Computed values

According to r2SCAN meta-GGA, Pr2TiO5 (Pnma) has an electron density of states mass of 4.8 m_e, an effective density of conduction states at 300 K of 2.6e+20 per cm³, a distance to the next conduction band of 0.00 eV, a hole mass of 2.8 m_e, a hole density of states mass of 8.3 m_e and an effective density of valence states at 300 K of 6e+20 per cm³. According to r2SCAN+rVV10, BaAgSb (P-6m2) has a volume of 31 Å³/atom. Measurements on BaAgSb (P63/mmc) find a volume of 30.99 Å³/atom (diffraction). At the r2SCAN+U+rVV10 level, MnSn3Br6Cl2 (C2/m) shows a field gradient Vzz (Mn) of -0.86 ×10²¹ V/m², a field gradient's asymmetry (Mn) of 0.64, a quadrupole coupling size (Mn) of 6.87 MHz, a highest NQR line (Mn) of 1.93 MHz, a field gradient Vzz (Cl) of -8.23 ×10²¹ V/m² and a field gradient's asymmetry (Cl) of 0.89. At the HSE06 hybrid DFT level, Rb2SrCl6 (C2/m) shows a computed band gap of 4.2 eV. At the r2SCAN+rVV10 level, AgNpBr6 (C2/m) shows a mean electron effective mass of 5.60 m_e. At the r2SCAN meta-GGA level, Na3Ce2ScS6 (C2/m) shows an other spins edge below the valence band top of 2.05 eV and an other spins edge above the conduction band bottom of 0.11 eV. According to r2SCAN meta-GGA, EuFe2P2 (I4/mmm) has an electrons per atom (filled shells, Eu 5d) of 1.8, an electrons per atom (filled shells, Eu 4f) of 6.8, a band centre from the Fermi level (filled shells, Eu 4f) of -0.32 eV, an electrons per atom (filled shells, Fe 3d) of 6.8, a band centre from the Fermi level (filled shells, Fe 3d) of -2.63 eV and an electrons per atom (filled shells, P 3p) of 3.8. At the r2SCAN meta-GGA level, Pd14CuTe (Amm2) shows a states at the Fermi level per eV per atom of its element (Pd 4d) of 1.19, a states at the Fermi level per eV per atom of its element (Cu 3d) of 0.18, a states at the Fermi level per eV per atom of its element (Te 5s) of 0.090 and a states at the Fermi level per eV per atom of its element (Te 5p) of 0.47. At the r2SCAN meta-GGA level, Ru5Pt4 (I4/mmm) shows a mean Bader charge (Ru) of 0.29 e and a mean Bader charge (Pt) of -0.36 e. According to r2SCAN meta-GGA, Hf3Mn2Rh (P4/mmm) has a nearest neighbours (Hf–Mn) of 2.70 Å and a nearest neighbours (Hf–Rh) of 2.81 Å. According to r2SCAN shifted to the HSE06 gap, Ba2CuReO6 (R-3m) has a refractive index at 589 nm (across c) of 2.60 and a refractive index at 589 nm (along c) of 3.48. At the r2SCAN meta-GGA level, Cu3Ag5 (P4mm) shows a nearest neighbours (Cu–Cu) of 2.46 Å, a nearest neighbours (Cu–Ag) of 2.69 Å and a nearest neighbours (Ag–Ag) of 2.86 Å. At the r2SCAN+rVV10 level, K3Ag2Cl6 (I4/mmm) shows a daylight through a 10 nm film of 91 %, a width of hyperbolic range of 1.09 eV and a mean interband ε2 from 800 to 2500 nm of 0.68. According to r2SCAN meta-GGA, CuGaCl4 (Pna21) has a mean electron effective mass of 0.55 m_e. At the r2SCAN+U level, Sr3Fe2O5 (Cmmm) shows a mean electron effective mass of 0.52 m_e. At the r2SCAN+rVV10 level, CsKNa2Se2 (P4mm) shows a formation energy of -1.3 eV/atom.